Simulation summary

## Pt$_{5}$Ba in P6/mmm, (11$\bar{2}$0) biaxial strain, ε = +0.5%
PET-MAD-S 1.6 (machine-learned potential) results
volume: 19.4 Å3/atom

## Pb$_{3}$Na in Pm$\bar{3}$m
PBEsol results
volume: 28.5 Å3/atom
observed: volume = 29.13 Å³/atom (diffraction)

## β-MgPd3 in Pm-3m
PBEsol results
volume: 14.9 Å3/atom

## cubic perovskite MgKF$_{3}$, (001) biaxial strain, ε = +2.4%
PBE results
volume: 13.7 Å3/atom
observed: unstrained MgKF3 (Pm-3m): volume = 12.70 Å³/atom (diffraction)

## SnCSi6 in P-42m, +2.25% uniaxial strain along [001]
SevenNet-l3i5 (machine-learned potential) results
volume: 19.1 Å3/atom

## YSc$_{2}$N$_{3}$ in I4/mmm
LDA results
volume: 12.0 Å3/atom

## NbScTe$_{3}$ in R$\bar{3}$
PBE results
volume: 27.4 Å3/atom

## ordered AlP$_{0.5}$Sb$_{0.5}$ in R$\bar{3}$m
r2SCAN results
volume: 19.6 Å3/atom